{"formula": "Ga2AlAs3", "sg": "P3m1", "case": "-1% uniaxial strain along [11-20]", "xc": "DFT (PBEsol)", "calculated energy gap [eV]": 0.68}
{"formula": "strontium zirconate (SrZrO3)", "sg": "#38", "xc": "DFT-LDA", "remark": "without LO-TO splitting", "ω_max(Γ) [1/cm]": 599}
{"formula": "Al1 As1 In1 Sb1", "sg": "#25", "xc": "PET-OMat-S (machine-learned potential)", "heat of formation [eV/atom]": -0.21}
{"formula": "molybdenum ditelluride (MoTe2)", "sg": "#205", "xc": "PET-OMat-S (machine-learned potential)", "volume [A^3/atom]": 25.5, "observed": "MoTe2 (P63/mmc): volume = 24.96 Å³/atom (diffraction)"}
{"formula": "ordered InSe0.75S0.25", "sg": "#160", "case": "-0.8% biaxial strain parallel to (0001)", "xc": "PBE+D3(BJ)", "reciprocal of the direction-averaged inverse hole effective mass [m0]": 0.121, "mean in-plane stress σ∥ (positive = tensile) [GPa]": -0.606}
{"formula": "nickel phosphorus trisulfide (NiPS3)", "sg": "#12", "case": "-0.5% biaxial strain parallel to (001)", "xc": "r2SCAN+rVV10", "volume [A^3/atom]": 18.3}
{"formula": "alpha-quartz silica", "case": "-3% biaxial strain parallel to (0001)", "xc": "DFT (PBEsol)", "unit-cell parameter a [Å]": 4.799, "c-axis lattice parameter [Å]": 5.477, "calculated density [g/cm^3]": 2.740, "average nearest-neighbor distance ⟨dNN⟩ [Å]": 1.619, "distance from oxygen to the closest atom in its first coordination shell [Å]": 1.619, "distance from O to its farthest first-shell neighbor [Å]": 1.625, "observed": "unstrained SiO2 (quartz, P3121): a = 4.91, c = 5.394 Å; unstrained SiO2 (β-quartz (low-temperature form, trigonal), P3121): density = 2.65 g/cm³ (293 K)"}
{"formula": "B1 Ni6 Pb2", "sg": "#189", "xc": "r2SCAN meta-GGA", "heat of formation [eV/atom]": 0.08}
{"formula": "GeSiO3", "sg": "Amm2", "xc": "DFT (PBE)", "remark": "doubtful", "reciprocal of the direction-averaged inverse hole effective mass [m0]": 1.364}
{"formula": "Al4 S2 Se1 Te1", "sg": "#156", "xc": "HSE06@PBE", "calculated energy gap [eV]": 0.98}
{"formula": "SrCaCu2O4", "sg": "P4/mmm", "xc": "MACE-MPA-0 (machine-learned potential)", "lowest q = 0 optical phonon frequency ν_opt (minus sign if imaginary) [1/cm]": 92.88}
{"formula": "Ag2 Bi1 In2", "sg": "#8", "xc": "DFT-LDA", "remark": "doubtful: it relaxed to a cell whose proportions differ from the given one's by over 8%", "volume [A^3/atom]": 22.1}
{"formula": "arsenic telluride (As2Te3)", "sg": "#12", "case": "uniaxial [100] strain of +1.6%, laterally clamped", "xc": "HSE06@PBE", "calculated minimum direct band gap [eV]": 0.831, "observed": "unstrained As2Te3 (monoclinic, C2/m): band gap = 1.0 eV (0 K)"}
{"formula": "Mg2Cd2SSeTe2", "sg": "Pmm2", "case": "+0.5% biaxial strain in the (001) plane", "xc": "r2SCAN meta-GGA", "elastic strain energy [meV per atom]": 0.174, "mean in-plane stress σ∥ (positive = tensile) [GPa]": 0.213}
{"formula": "Ga3P2Sb", "sg": "P3m1", "xc": "PET-OMAD-S+D3(BJ) (machine-learned potential)", "heat of formation [eV/atom]": -0.21}
{"formula": "Al2 Ga4 N5 Sb1", "sg": "#6", "xc": "DFT (PBEsol)", "volume [A^3/atom]": 13.3}